KRhSe2 (R-3m) / DD-RSH-CAM / calculated Eg (direct): 2.032 eV
chalcopyrite GaAlN2, -1.5% isotropic strain within the (001) plane / DFT (PBEsol) / calculated Eg (direct): 2.916 eV
Ga3P2As (P3m1, no. 156) / GW (G0W0 from PBE) / calculated Eg (direct): 1.800 eV
K2AgSb (Cmcm), -2.25% uniaxial strain along [100], other dimensions held / B3PW91 / calculated Eg (direct): 2.373 eV / energy relative to the unstrained structure: 2.222 meV per atom / applied uniaxial stress (σ > 0 for tension): -0.894 GPa
Sn3Ge3Se2Te4 (Cm), at 1.5 GPa / PBE0 / calculated Eg (direct): 0.953 eV
PCl3 (P6_3, no. 173) / HSE06+D3 / calculated Eg (direct): 5.497 eV
LiNbRhIn (F-43m, no. 216) / HSE12s / calculated Eg (direct): 1.373 eV
Sr3PtO4 (I4/mmm, no. 139), in the Ba3PtO4 lattice / r2SCAN meta-GGA / calculated Eg (direct): 2.407 eV
Sr3AsIBr2 (P4/mmm, no. 123) / HSE06 hybrid DFT / calculated Eg (direct): 2.042 eV / orientationally averaged effective hole mass (harmonic average): 0.396 m0 / GH: 18.65 GPa / polycrystalline Young's modulus (Hill): 46.20 GPa / elastic constant C11: 68.45 GPa / elastic constant C12: 7.64 GPa
MgBi2Te4 (R-3m, no. 166), shear strain of +1.2% between the [0001] and [1-100] directions / DD-r²SCANH / calculated Eg (direct): 1.240 eV
HfSSe (P3m1, no. 156), -2.4% isotropic strain within the (0001) plane / HSE06+D3(BJ) / calculated Eg (direct): 1.619 eV / energy relative to the unstrained structure: 14.81 meV per atom / mean in-plane stress σ∥ (positive = tensile): -4.498 GPa
NaNO2 (C2, no. 5) / DD-r²SCANH / calculated Eg (direct): 7.400 eV; vs expt.: NaNO2 (Imm2): optical gap 3.22 eV (77 K, optical absorption onset)
AgKH2 (R3m) / DD-RSH-CAM / calculated Eg (direct): 3.102 eV
AgYS2 (I4_1/amd, no. 141) / DSH / calculated Eg (direct): 3.787 eV
ScZnRhO4 (Imma), -0.75% biaxial strain in the (100) plane / GW (G0W0 from PBE) / calculated Eg (direct): 1.894 eV
GaB3Sb2As2 (Cm, no. 8), uniaxial strain ∥ [010]: -1% / LC-ωPBE / calculated Eg (direct): 5.335 eV
wurtzite ZnS (P6_3mc, no. 186), shear strain of +6.75% between the [0001] and [11-20] directions / GLLB-SC / calculated Eg (direct): 3.552 eV; vs expt.: unstrained ZnS (2H, P63mc): band gap 3.91 eV (2 K, gap at Gamma)
lonsdaleite Si, (10-10)-plane biaxial strain: +3%, cell clamped out of plane / WC / calculated Eg (direct): 0.806 eV; vs expt.: unstrained Si (phase not stated): smallest direct gap 3.4 eV (4.2 K, at the Γ point)
Ga3NPAs (Imm2, no. 44) / r²SCANh / calculated Eg (direct): 0.671 eV
F (I4/m, no. 87), at 2 GPa / rVV10 / calculated Eg (direct): 2.542 eV
Cu2SiS3 (Imm2, no. 44) / HSE06 hybrid DFT / calculated Eg (direct): 1.232 eV; vs expt.: Cu2SiS3 (Cc): band gap 2.56 eV (powder)
In2GaAlP4 (Pm), -3% uniaxial strain along [010], other dimensions held / GLLB-SC / calculated Eg (direct): 1.853 eV
YSc5WO12 (P1, no. 1), -2% isotropic strain within the (001) plane / HSE06 hybrid DFT / calculated Eg (direct): 4.757 eV
Y2W2O9 (P-1, no. 2) / HSE06 hybrid DFT / calculated Eg (direct): 4.435 eV
SiSn (P-6m2, no. 187), at 1 GPa / r2SCAN meta-GGA / calculated Eg (direct): 0.429 eV
MgZnHg2S4 (Cm, no. 8) / HISS / calculated Eg (direct): 2.041 eV / orientationally averaged effective hole mass (harmonic average): 0.388 m0
Zn4SSeTe2 (Cm, no. 8), uniaxial strain ∥ [010]: +3% / r2SCAN meta-GGA / calculated Eg (direct): 0.799 eV
Hf3PtSe8 (P-3m1), -0.8% biaxial strain in the (0001) plane / HSE06+D3(BJ) / calculated Eg (direct): 1.514 eV / energy relative to the unstrained structure: 1.517 meV per atom / mean in-plane stress σ∥ (positive = tensile): -1.359 GPa
Ca2AuO2Br (R-3m, no. 166), -4.5% isotropic strain within the (0001) plane / DD-RSH-CAM / calculated Eg (direct): 4.847 eV
Rb2CaMgAs2 (P-4m2, no. 115), in the Rb2CaMgSb2 lattice / HSE06 hybrid DFT / calculated Eg (direct): 1.258 eV
AlB3N4 (P-4m2, no. 115), uniaxial strain ∥ [110]: +1.5% / GW (G0W0 from HSE06) / calculated Eg (direct): 5.280 eV
TiSi3C4 (Amm2, no. 38), +2.25% axial strain along [010] at fixed cross-section / GFN1-xTB (tight binding) / calculated Eg (direct): 1.051 eV